- LiIrTe2 [P-3m1], +4.5% shear strain between [11-20] and [1-100]: PBEsol (remark: without LO-TO splitting) top zone-centre optical mode 308 cm^-1
- ScAg2CsP2O8 [P-3m1]: r2SCAN (remark: without LO-TO splitting) top zone-centre optical mode 1143 cm^-1
- PbSiGe2 [C2/m]: LDA (remark: without LO-TO splitting) top zone-centre optical mode 381 cm^-1
- AlZnZr2 [I4/mmm]: PBEsol (remark: without LO-TO splitting) top zone-centre optical mode 313 cm^-1
- AlGaCdSeS2Te [P1], cell parameters taken from MgGaAlSeS2Te: PBEsol (remark: without LO-TO splitting) top zone-centre optical mode 433 cm^-1
- In4PAsSb2 [Pmm2], at 3 GPa: PET-OMat-S (machine-learned potential) (remark: without LO-TO splitting) top zone-centre optical mode 287 cm^-1
- SnNi6W [P4/mmm]: HISS (remark: without LO-TO splitting) top zone-centre optical mode 278 cm^-1
- LaCa2P2 [R-3m]: rVV10 (remark: without LO-TO splitting) top zone-centre optical mode 277 cm^-1
- Z phase (CrTaN), -0.75% (001) biaxial strain: HSE06 (remark: without LO-TO splitting) top zone-centre optical mode 635 cm^-1
- Sr4As2HBr [R-3m]: PBEsol (remark: without LO-TO splitting) top zone-centre optical mode 616 cm^-1
- chalcopyrite CuGaTe2 [I-42d], +1% uniaxial strain along [100]: HSE06 (remark: without LO-TO splitting) top zone-centre optical mode 208 cm^-1
- LiH [R3m], -4.5% biaxial strain in the (0001) plane: PBEsol (remark: without LO-TO splitting) top zone-centre optical mode 1190 cm^-1 [experimental value: unstrained LiH (Fm-3m): highest zone-centre phonon 590.4 cm⁻¹ (zone-centre TO phonon)]